Computed values

SrMgFe2Ti2(PO4)6 (space group R3) was studied in r2SCAN+U, where its bulk modulus B0 equals 114 GPa.
intermetallic TiRh7 (space group Fm-3m) was studied in r²SCAN, where its bulk modulus B0 equals 268 GPa.
the barium yttrium iridium oxide Ba2YIrO6 (space group Fm-3m) was studied in r²SCAN, where its bulk modulus B0 equals 153 GPa.
the ruthenium tungsten silicide Ru2WSi (space group P4/mmm) was studied in r²SCAN, where its bulk modulus B0 equals 313 GPa.
Within r²SCAN, intermetallic HfMnNi6 (space group Fm-3m) is found to have a bulk modulus B0 of 187 GPa.
Within r²SCAN, the zirconium tantalum nitride Zr3TaN4 (space group Pm-3m) is found to have a bulk modulus B0 of 284 GPa.
Within r²SCAN, SrMn3Al9 (space group C2/m) is found to have a bulk modulus B0 of 78 GPa.
Th2HTe3 (space group Pnma) was studied in r²SCAN, where its bulk modulus B0 equals 69 GPa.
Within LDA, Ba5Ta4O15 (space group P-3m1) is found to have a bulk modulus B0 of 140 GPa.
Within r²SCAN, the hafnium zirconium nitride HfZrN (space group P3m1) is found to have a bulk modulus B0 of 166 GPa.
Within r²SCAN, Li2MnO2 (space group P-3m1) is found to have a bulk modulus B0 of 116 GPa.
TiPt2Cu (space group I4/mmm) was studied in r²SCAN, where its bulk modulus B0 equals 227 GPa.
Within r²SCAN, antiperovskite Ce3AlN is found to have a bulk modulus B0 of 62 GPa.
Within r²SCAN, Ag6TlTe2 (space group P4/mmm) is found to have a bulk modulus B0 of 40 GPa.
Cu2GaBSe4 (space group I-4) was studied in r2SCAN+rVV10, where its bulk modulus B0 equals 85 GPa.
Zr32GeTe31 (space group Cm) was studied in r²SCAN, where its bulk modulus B0 equals 91 GPa.
Within r²SCAN, the barium molybdenum nitride Ba3MoN3 (space group P6_3/m) is found to have a bulk modulus B0 of 39 GPa.
CoAl35As36 (space group P-3m1) was studied in r²SCAN, where its bulk modulus B0 equals 94 GPa.
Within r²SCAN, Li2NiSiO4 (space group Pmn21) is found to have a bulk modulus B0 of 101 GPa.
the praseodymium manganese copper arsenide Pr2Mn3Cu9As7 (space group P-6) was studied in r²SCAN, where its bulk modulus B0 equals 103 GPa.
Ba2GeSi3O10 (space group P2_1) was studied in r2SCAN+rVV10, where its bulk modulus B0 equals 57 GPa.
Within r²SCAN, Y5Ni2Te2 (space group Cmcm) is found to have a bulk modulus B0 of 62 GPa.
Within r2SCAN+rVV10, scheelite-type ScVO4 is found to have a bulk modulus B0 of 180 GPa. Experiment gives ScVO4 (zircon, I41/amd) a bulk modulus of 178 GPa (300 K, high-pressure powder XRD).
the strontium molybdenum oxide SrMo4O12 (space group Im-3m) was studied in r2SCAN+U, where its bulk modulus B0 equals 224 GPa.